DFT results

TlAlSb2 [P-4m2] by HSE => calculated minimum vertical band gap 0.158 eV
MgCd3S3Se [Pm] by PET-MAD-S 1.6 (machine-learned potential) (remark: without LO-TO splitting) => ω_max(Γ) 323 cm⁻¹
Ga2AlAs3 [Imm2] by PBEsol+D3(BJ) => calculated Eg 1.06 eV
rhombohedral zirconium niobium tungsten carbide (ZrNb3WC5) [R3m, No. 160] by PET-MAD-S 1.6 (machine-learned potential) => enthalpy of formation -0.60 eV atom⁻¹
rhombohedral Ge2Ga2Te5 [R3m, No. 160] by AM05 (remark: doubtful) => DOS within ~0.2 eV of EF 0.282 states/eV per atom
SiC3 [P-4m2] by GGA-PBE => crystal density 3.296 g cm⁻³, mean nearest-neighbour (NN) spacing 1.697 Å, a-axis length 2.803 Å, c 4.112 Å, Si-site bond length averaged over the 4 nearest neighbours 1.835 Å
α-MoO3 [Pnma, No. 62] by LDA => enthalpy of formation -2.08 eV atom⁻¹; vs observed: formation enthalpy = -745 kJ/mol (orthorhombic, 298 K)
rhombohedral cesium mercury cadmium telluride (Cs4HgCdTe2) [R-3m, No. 166], +1% equibiaxial strain in (0001) by HSE06@PBE => calculated Eg 2.27 eV
KAuS [Cmcm], -2.4% uniaxial strain along [001] by r²SCAN => cell volume per atom 27.2 A^3/atom; vs observed: unstrained KAuS (Cmcm): volume = 26.89 Å³/atom (diffraction)
orthorhombic tantalum sulfide (Ta2S5) [Cmmm, No. 65], 3 GPa by r²SCAN => d_max from S to its first coordination shell 2.513 Å, relative volume variation -3.906 %
hexagonal TaMoSe2Te2 [P-6m2, No. 187] by rev-vdW-DF2 => enthalpy of formation -0.43 eV atom⁻¹
trigonal Ga2PBr [P3m1, No. 156] by rev-vdW-DF2 => enthalpy of formation -0.28 eV atom⁻¹
orthorhombic hafnium tungsten oxide (HfWO5) [Pmn2_1, No. 31] by PBE0@PBE => calculated Eg 3.26 eV
MnP-type NiSi [Pnma, No. 62], -1% equibiaxial strain in (001) by GFN1-xTB (tight binding) (remark: doubtful: it relaxed to a cell whose proportions differ from the given one's by over 8%) => elastic strain energy 1.236 meV atom⁻¹, half-trace of the in-plane stress tensor (compression negative) -1.111 GPa
BiSb3Se3Te3, sheet by GGA-PBE => conduction-band effective mass 0.10 mₑ
As4Se3S3, sheet by GGA-PBEsol => direction-averaged hole mass mh (harmonic mean) 0.500 mₑ
hexagonal titanium aluminum carbide (Ti4Al3C6) [P6_3/mmc, No. 194] by MACE-MPA-0 (machine-learned potential) => lowest q = 0 optical phonon frequency ν_opt (minus sign if imaginary) 53.03 cm⁻¹
TiTaRu2 [P4/mmm], +1% uniaxial strain along [001] by GGA-PBE (remark: without LO-TO splitting) => ω_max(Γ) 269 cm⁻¹
Ga5AsSb4 [P4/mmm] by optB86b-vdW (remark: doubtful: it includes the strain energy of another functional's geometry) => enthalpy of formation 0.14 eV atom⁻¹
CuCo2GaO4 [C2/m] by LDA => cell volume per atom 9.7 A^3/atom
beta-PbF2, -3% equibiaxial strain in (111) by GGA-PBEsol => a-axis length 5.846 Å, crystal density 8.175 g cm⁻³, mean nearest-neighbour (NN) spacing 2.511 Å, minimum first-shell coordination distance d_min of F 2.511 Å, d_max from F to its first coordination shell 2.593 Å, out-of-plane strain ε⊥ for the (111) orientation 3.551 %; vs observed: unstrained PbF2 (Fm-3m): a = 5.94 Å; unstrained PbF2 (cubic, fluorite type (C1), Fm-3m): density = 7658 kg/m³
monoclinic titanium tantalum silicide (TiTaSi4) [C2/m, No. 12], +1% equibiaxial strain in (001) by MACE-MPA-0 (machine-learned potential) => cell volume per atom 14.6 A^3/atom
Ru4Ge3Si [R3], -1% biaxial strain in the (0001) plane by GGA-PBEsol => cell volume per atom 13.6 A^3/atom
Y2MnAsO7 [Imma] by r²SCAN => largest local magnetic moment (spin contribution) 3.770 Bohr magnetons